Computed values

- ZnNiCe in P-62m, #189: DFT-PBEsol lattice parameter a 6.864 angstrom, cell parameter along the c axis 3.845 angstrom, density 8.389 g/cm^3, mean NN distance 2.652 angstrom, shortest nearest-neighbor distance 2.506 angstrom [measured: a = 7.141, c = 3.888 Å]
- (11-20)-oriented Cu$_{6}$NiCo surface in R3m, #160, 5.0 Å film: DFT (r2SCAN) electron work function 4.40 eV
- (010)-oriented YAsS surface in Pnma, #62, 9.4 Å film: HISS calculated E$_{g}$ 0.00 eV
- Sc2TiVO6 in R3, Hf substituting for Sc (site 2 of 2), 12.5% Hf: hybrid DFT (HSE06) (remark: not the ground state) calculated largest energy gap near the Fermi level 0.938 eV, calculated E$_{gap}$ (HOMO-LUMO) 0.000 eV, net spin magnetisation per cell 13 μB, largest local spin magnetic moment μ$_{spin}$ 2.509 μB
- ordered Sc$_{0.875}$Ga$_{0.125}$N in C2/m, #12, O on the N site ($\mathrm{O_{N}}$) (site 2 of 4), 1 in 24: DFT-PBEsol energy of substitution -3.30 eV
- CsCuAs in C2/m, neutral As vacancy, 36-atom cell: r2SCAN+SOC density of states N(E) averaged over approximately E$_{F}$ ± 0.4 eV 0.503 states/eV per atom
- Ga$_{2}$Ni$_{3}$Sc in P6$_{3}$/mmc, #194: MACE-MPA-0 (machine-learned potential) (remark: without LO-TO splitting) highest optical phonon frequency at Γ 229 cm⁻¹
- Ti3TaCoAl5 in P4mm: optPBE-vdW density of states N(E) averaged over approximately E$_{F}$ ± 0.4 eV 0.707 states/eV per atom